{"compound": "monoclinic FeRuP4 (1 1 0)", "space_group": "P2/m, #10", "system": "9.7 Å thick layer", "method": "HISS", "computed band gap [eV]": 0.34}
{"compound": "hexagonal ZnYMg", "space_group": "P-62m, #189", "method": "vdW-DF-cx", "computed band gap [eV]": 0.00}
{"compound": "Sr2PdCuAs4", "space_group": "Amm2", "method": "HSE06", "computed band gap [eV]": 0.00}
{"compound": "Ga5AlSb4As2", "space_group": "P1", "method": "mBJ", "computed band gap [eV]": 0.80}
{"compound": "orthorhombic AlYC (1 1 0)", "space_group": "Cmcm, #63", "system": "6.5 Å thick layer", "method": "r2SCAN", "computed band gap [eV]": 0.00}
{"compound": "tetragonal RhIr4", "space_group": "I4/m, #87", "method": "HSE06", "computed band gap [eV]": 0.00}
{"compound": "antifluorite K2Po (1 1 1)", "system": "4.8 Å thick layer", "method": "r2SCAN+D4", "computed band gap [eV]": 2.13}
{"compound": "orthorhombic Ag2Cu2Ac4O4SeS3", "space_group": "Fmm2, #42", "method": "HSE06", "computed band gap [eV]": 2.37}
{"compound": "monoclinic Cs2NH5 (0 1 0)", "space_group": "Cm, #8", "system": "6.6 Å thick layer", "method": "BLYP+D3(BJ)", "remark": "doubtful", "computed band gap [eV]": 3.15}
{"compound": "β-WP2 (1 0 0)", "system": "7.9 Å thick layer", "method": "HISS", "computed band gap [eV]": 0.00, "measured": "bulk WP2 (Cmc21): band gap = 0 eV (a metal, no gap)"}
{"compound": "Ta3Mn3Co3Al2Ga", "space_group": "Imm2", "method": "r2SCAN", "computed band gap [eV]": 0.36}
{"compound": "tetragonal In2AgAsSe2 (1 0 0)", "space_group": "I-4m2, #119", "system": "4.3 Å thick layer", "method": "r2SCAN", "computed band gap [eV]": 0.57}
{"compound": "PtSSe", "space_group": "P-3m1", "method": "r2SCAN+D3(BJ)", "remark": "doubtful: the gap is so narrow that the bands may be crossed or inverted", "computed band gap [eV]": 0.08}
{"compound": "monoclinic ordered RuSi0.5Ge0.5", "space_group": "P2_1, #4", "method": "N12", "remark": "doubtful: the gap is so narrow that the bands may be crossed or inverted", "computed band gap [eV]": 0.14, "measured": "RuSi0.5Ge0.5 (alloy, P213): band gap = 0.2 eV (electrical transport)"}
{"compound": "orthorhombic Ga5Cu2Ba (0 1 0)", "space_group": "Immm, #71", "system": "7.1 Å thick layer", "method": "r2SCAN", "computed band gap [eV]": 0.00}
{"compound": "monoclinic PtSe4", "space_group": "P2_1/c, #14", "system": "nanosheet, number of layers: 2", "method": "HSE06+D3(BJ)", "remark": "doubtful", "computed band gap [eV]": 0.22}